{"compound": "LaRu2Si2", "space_group": "I4/mmm", "method": "PW91", "DOS within ~0.2 eV of E_F [states/eV per atom]": 0.444}
{"compound": "Ti2CuAg", "space_group": "P3m1, #156", "method": "r²SCAN", "DOS within ~0.2 eV of E_F [states/eV per atom]": 0.743, "average Fermi velocity [10⁵ m/s]": 1.977, "direction-averaged Drude plasma frequency [eV]": 2.014, "ω_p (basal plane) [eV]": 2.093, "unscreened plasma frequency along c [eV]": 1.846, "directionally averaged resistivity–mean free path product [10⁻¹⁶ Ω m²]": 26.07}
{"compound": "AlB2-type yttrium diboride", "method": "BLYP", "DOS within ~0.2 eV of E_F [states/eV per atom]": 0.323, "average Fermi velocity [10⁵ m/s]": 5.889, "direction-averaged Drude plasma frequency [eV]": 4.980, "ω_p (basal plane) [eV]": 5.131, "unscreened plasma frequency along c [eV]": 4.663, "directionally averaged resistivity–mean free path product [10⁻¹⁶ Ω m²]": 12.22}
{"compound": "AlNaSi", "space_group": "P4/nmm, #129", "system": "+1% biaxial strain in the (001) plane", "method": "PBE+D3(BJ)", "DOS within ~0.2 eV of E_F [states/eV per atom]": 0.136, "energy difference ΔE with respect to the unstrained lattice [meV/atom]": 1.352, "mean in-plane stress σ_∥ (positive = tensile) [GPa]": 1.116}
{"compound": "YC6", "space_group": "Pm-3m, #221", "system": "on the lattice of YB6", "method": "PBEsol", "DOS within ~0.2 eV of E_F [states/eV per atom]": 0.302}
{"compound": "ZrTe", "space_group": "P-6m2", "method": "PBEsol", "remark": "doubtful", "DOS within ~0.2 eV of E_F [states/eV per atom]": 0.141}
{"compound": "WSi", "space_group": "P-6m2, #187", "method": "LDA", "DOS within ~0.2 eV of E_F [states/eV per atom]": 0.325, "average Fermi velocity [10⁵ m/s]": 4.905}
{"compound": "hcp Zn", "space_group": "P63/mmc", "method": "PBEsol", "DOS within ~0.2 eV of E_F [states/eV per atom]": 0.175, "direction-averaged Drude plasma frequency [eV]": 9.214, "ω_p (basal plane) [eV]": 8.434, "unscreened plasma frequency along c [eV]": 10.60, "directionally averaged resistivity–mean free path product [10⁻¹⁶ Ω m²]": 9.185, "ρ_0λ within the basal plane [10⁻¹⁶ Ω m²]": 10.53, "experiment": "plasma energy = 10.01 eV, plasma energy = 10 eV"}
{"compound": "1T-lithium titanium disulfide", "space_group": "P-3m1, #164", "method": "PBE", "DOS within ~0.2 eV of E_F [states/eV per atom]": 0.534, "average Fermi velocity [10⁵ m/s]": 3.556, "direction-averaged Drude plasma frequency [eV]": 3.666, "ω_p (basal plane) [eV]": 4.332, "unscreened plasma frequency along c [eV]": 1.667, "directionally averaged resistivity–mean free path product [10⁻¹⁶ Ω m²]": 14.78}
{"compound": "NbTiC2", "space_group": "R-3m, #166", "method": "MS2", "DOS within ~0.2 eV of E_F [states/eV per atom]": 0.307, "average Fermi velocity [10⁵ m/s]": 6.438}
{"compound": "CdLu", "space_group": "Pm-3m, #221", "system": "on the lattice of LuZn", "method": "LDA", "DOS within ~0.2 eV of E_F [states/eV per atom]": 1.096, "average Fermi velocity [10⁵ m/s]": 3.093}
{"compound": "rock salt niobium carbide", "method": "PBEsol", "DOS within ~0.2 eV of E_F [states/eV per atom]": 0.359, "average Fermi velocity [10⁵ m/s]": 8.233, "direction-averaged Drude plasma frequency [eV]": 7.581, "directionally averaged resistivity–mean free path product [10⁻¹⁶ Ω m²]": 7.062}
{"compound": "LaI", "space_group": "P63/mmc", "method": "WC", "DOS within ~0.2 eV of E_F [states/eV per atom]": 0.558, "average Fermi velocity [10⁵ m/s]": 3.892}
{"compound": "lithium aluminide", "space_group": "Fd-3m, #227", "system": "on the lattice of LiZn", "method": "PBEsol", "DOS within ~0.2 eV of E_F [states/eV per atom]": 0.168, "average Fermi velocity [10⁵ m/s]": 5.166, "Hill shear modulus [GPa]": 47.54, "Young's modulus E in the Hill approximation [GPa]": 119.0, "C11 [GPa]": 109.9, "C12 [GPa]": 64.66}
{"compound": "L12 InPt3", "method": "r²SCAN", "DOS within ~0.2 eV of E_F [states/eV per atom]": 0.725, "average Fermi velocity [10⁵ m/s]": 4.135}
{"compound": "TiWHfC3", "space_group": "P3m1, #156", "system": "on the lattice of HfWVC3", "method": "PBEsol", "DOS within ~0.2 eV of E_F [states/eV per atom]": 0.256, "direction-averaged Drude plasma frequency [eV]": 4.416, "ω_p (basal plane) [eV]": 4.426, "unscreened plasma frequency along c [eV]": 4.395, "directionally averaged resistivity–mean free path product [10⁻¹⁶ Ω m²]": 14.27, "ρ_0λ within the basal plane [10⁻¹⁶ Ω m²]": 13.96}
{"compound": "W2VTa", "space_group": "P4/mmm, #123", "method": "vdW-DF-cx", "DOS within ~0.2 eV of E_F [states/eV per atom]": 0.751, "average Fermi velocity [10⁵ m/s]": 5.915}
{"compound": "Ta3Rh", "space_group": "Pm-3m, #221", "method": "PBEsol", "DOS within ~0.2 eV of E_F [states/eV per atom]": 1.117, "average Fermi velocity [10⁵ m/s]": 3.827}
{"compound": "NiAs-type PtSn", "space_group": "P63/mmc", "system": "at 6 GPa", "method": "LDA", "DOS within ~0.2 eV of E_F [states/eV per atom]": 0.339, "average Fermi velocity [10⁵ m/s]": 10.15}
{"compound": "TiHfCN", "space_group": "P4/mmm, #123", "method": "PBE", "DOS within ~0.2 eV of E_F [states/eV per atom]": 0.294, "average Fermi velocity [10⁵ m/s]": 6.665, "direction-averaged Drude plasma frequency [eV]": 5.790, "ω_p (basal plane) [eV]": 5.738, "unscreened plasma frequency along c [eV]": 5.893, "directionally averaged resistivity–mean free path product [10⁻¹⁶ Ω m²]": 10.41}
{"compound": "NbHfC2", "space_group": "P4/mmm, #123", "method": "PBEsol", "DOS within ~0.2 eV of E_F [states/eV per atom]": 0.298, "average Fermi velocity [10⁵ m/s]": 7.072, "Hill shear modulus [GPa]": 212.3, "Young's modulus E in the Hill approximation [GPa]": 510.1, "C11 [GPa]": 549.3, "C12 [GPa]": 189.6}
{"compound": "hcp Sc", "space_group": "P63/mmc", "system": "at 1.5 GPa", "method": "r²SCAN", "DOS within ~0.2 eV of E_F [states/eV per atom]": 1.873, "average Fermi velocity [10⁵ m/s]": 2.422, "direction-averaged Drude plasma frequency [eV]": 3.882, "ω_p (basal plane) [eV]": 3.143, "unscreened plasma frequency along c [eV]": 5.044, "directionally averaged resistivity–mean free path product [10⁻¹⁶ Ω m²]": 8.959}
{"compound": "aluminum", "system": "+0.5% biaxial strain in the (110) plane", "method": "r²SCAN", "DOS within ~0.2 eV of E_F [states/eV per atom]": 0.368, "average Fermi velocity [10⁵ m/s]": 14.94, "direction-averaged Drude plasma frequency [eV]": 12.38, "directionally averaged resistivity–mean free path product [10⁻¹⁶ Ω m²]": 5.316, "experiment": "unstrained Al (Fm-3m): plasma energy = 15.1 eV (Drude plasma energy), product of resistivity and mean free path = 7.6 10⁻¹⁶ Ω m² (single crystal, by Fuchs' model, residual resistivity against thickness)"}
{"compound": "VTaN", "space_group": "P4/nmm, #129", "method": "PBE", "DOS within ~0.2 eV of E_F [states/eV per atom]": 0.426}